First-principles data

[DFT-LDA] EuIrGaSn (Amm2, #38): largest atomic magnetic moment = 6.62 μ_B, magnetization = 0.99 T, absolute spin polarisation at the Fermi level = 44 %, energy change from FM to the most stable non-FM ordering = 6 meV per magnetic atom
[r²SCAN+U] FeAsO4 (I4_1md, #109): largest atomic magnetic moment = 3.95 μ_B, magnetization = 0.00 T, energy change from FM to the most stable non-FM ordering = -91 meV per magnetic atom [experimental value: FeAsO4 (P21/c): ordered moment 4.01 μB (for Fe, 4.2 K, time-of-flight neutron powder diffraction)]
[GGA-PBE] EuPdGa (Pnma, #62): largest atomic magnetic moment = 6.67 μ_B, magnetization = 0.00 T, absolute spin polarisation at the Fermi level = 0.0 %, energy change from FM to the most stable non-FM ordering = -3 meV per magnetic atom
[r²SCAN] SrCuSi2O6 (P-1, #2): largest atomic magnetic moment = 0.69 μ_B, magnetization = 0.00 T, energy change from FM to the most stable non-FM ordering = -4 meV per magnetic atom
[r²SCAN+U] FeTiTaO6 (P4_2nm, #102): largest atomic magnetic moment = 4.02 μ_B, magnetization = 0.00 T, energy change from FM to the most stable non-FM ordering = -7 meV per magnetic atom
[r²SCAN+U] RuV2O6 (P4_2/mnm, #136): largest atomic magnetic moment = 1.07 μ_B, magnetization = 0.51 T
[r²SCAN+U+rVV10] K2MnAuF8 (C2/m, #12) (remark: the magnetic order is undecided): largest atomic magnetic moment = 3.24 μ_B, magnetization = 0.24 T, energy change from FM to the most stable non-FM ordering = 0.0 meV per magnetic atom
[r²SCAN+U] CrMoO4 (I4_1md, #109): largest atomic magnetic moment = 2.41 μ_B, magnetization = 0.73 T
[GGA-PBE] MnF (Pnma): largest atomic magnetic moment = 3.60 μ_B, magnetization = 0.00 T, energy change from FM to the most stable non-FM ordering = -278 meV per magnetic atom
[r²SCAN] FeCoP (P4_2/mmc, #131): largest atomic magnetic moment = 2.01 μ_B, magnetization = 0.00 T, absolute spin polarisation at the Fermi level = 0.0 %, energy change from FM to the most stable non-FM ordering = -72 meV per magnetic atom
[r²SCAN] Na2Mn(SO4)F2 (C2/c, #15) (remark: the magnetic order is undecided): largest atomic magnetic moment = 4.16 μ_B, magnetization = 0.00 T, energy change from FM to the most stable non-FM ordering = 0.0 meV per magnetic atom
[r²SCAN] LiNiF3 (Pnma, #62): largest atomic magnetic moment = 1.70 μ_B, magnetization = 0.00 T, energy change from FM to the most stable non-FM ordering = -32.4 meV per magnetic atom
[r²SCAN] MnPd3H (Pm-3m, #221): largest atomic magnetic moment = 4.28 μ_B, magnetization = 0.86 T, absolute spin polarisation at the Fermi level = 28 %, energy change from FM to the most stable non-FM ordering = 12 meV per magnetic atom
[r²SCAN+U] K3CoO2(O2) (Pmmm, #47) (remark: the magnetic order is undecided): largest atomic magnetic moment = 2.28 μ_B, magnetization = 0.29 T, energy change from FM to the most stable non-FM ordering = 0.0 meV per magnetic atom
[r²SCAN] FeGeN2 (Pna2_1, #33): largest atomic magnetic moment = 3.09 μ_B, magnetization = 0.00 T, energy change from FM to the most stable non-FM ordering = -123.8 meV per magnetic atom
[r²SCAN] RbMoO(PO4)Cl (P4/nmm): largest atomic magnetic moment = 0.40 μ_B, magnetization = 0.07 T, energy change from FM to the most stable non-FM ordering = 0.0 meV per magnetic atom [experimental value: ordered moment 0.53 μB (for Mo, at 1.5 K, by neutron diffraction, on a powder)]